1. BaTeP2O8 (space group C2/m): DFT-HSE06 mean atomic volume 15 A^3/atom
2. Na2Sn3GeTe6 (space group C2/m): DFT-PBEsol mean atomic volume 29 A^3/atom
3. LaPdGaSi (space group Cmcm): MACE-MPA-0 (machine-learned potential) mean atomic volume 21 A^3/atom
4. CdCu7O8 (space group P3m1), biaxial ε∥ = -1.5%, (0001) plane: PET-OMat-S (machine-learned potential) mean atomic volume 12 A^3/atom
5. Ge2N2O (space group Cmc2_1), +1.5% uniaxial deformation along [100]: PET-MAD-S 1.6 (machine-learned potential) mean atomic volume 14 A^3/atom [measured: unstrained Ge2N2O (Cmc21): volume 13.68 Å³/atom (diffraction)]
6. Y3CoAlS7 (space group P6_3): DFT-PBEsol mean atomic volume 19 A^3/atom
7. GaAl2P3 (space group P3m1), +0.8% uniaxial strain along [0001]: GFN1-xTB (tight binding) mean atomic volume 22 A^3/atom
8. C32H22O2 (space group P2_1/c), at a pressure of 2 GPa: r2SCAN+D3(BJ) mean atomic volume 8 A^3/atom [measured: C32H22O2 (P21/c) at ambient pressure: volume 9.72 Å³/atom (93 K, diffraction)]
9. Cs2RbKCd4P4 (space group C2/m), -2% biaxial strain in the (010) plane: DFT-r2SCAN mean atomic volume 30 A^3/atom
10. Pd2NiSn4 (space group R-3m): r2SCAN+rVV10 mean atomic volume 20 A^3/atom
11. Ti4Te5S3 (space group Cm): rev-vdW-DF2 mean atomic volume 25 A^3/atom
12. RuGa2 (space group Fddd), -0.5% biaxial strain in the (001) plane: DFT-HSE06 mean atomic volume 14 A^3/atom
13. fergusonite LuNbO4 (space group C2/c), biaxial ε∥ = +3%, (001) plane: DFT-PBEsol mean atomic volume 12 A^3/atom
14. Zr3Bi2As (space group Cmcm): HSEsol mean atomic volume 22 A^3/atom
15. HfTaZr (space group I4mm): DFT-PBEsol mean atomic volume 20 A^3/atom
16. CoRh2Pd2 (space group I4/mmm): DFT-PBEsol mean atomic volume 13 A^3/atom
17. Ta2IrAl3 (space group P6_3/mmc): DFT-r2SCAN mean atomic volume 15 A^3/atom
18. C12H14N2O2Te4 (space group P2_1/c): r2SCAN+D3(BJ) mean atomic volume 13 A^3/atom
19. Na3TaSe4 (space group I-42m): DFT-HSE06 mean atomic volume 33 A^3/atom
20. W2ZrS5Te (space group Cm): r2SCAN+D3(BJ) mean atomic volume 21 A^3/atom
21. Re2GaC (space group P6_3/mmc), at a pressure of 5 GPa: DFT-PBEsol mean atomic volume 12 A^3/atom
22. karrooite (MgTi2O5) (space group Cmcm), biaxial ε∥ = -1.6%, (010) plane: DFT-PBEsol mean atomic volume 11 A^3/atom [measured: unstrained MgTi2O5 (Cmcm): volume 11.37 Å³/atom (diffraction)]
23. Fe4CoAl2 (space group R-3m), at 4 GPa: EAM (force field) mean atomic volume 12 A^3/atom
24. Nb3Te2 (space group I4/mmm): r2SCAN+D3(BJ) mean atomic volume 22 A^3/atom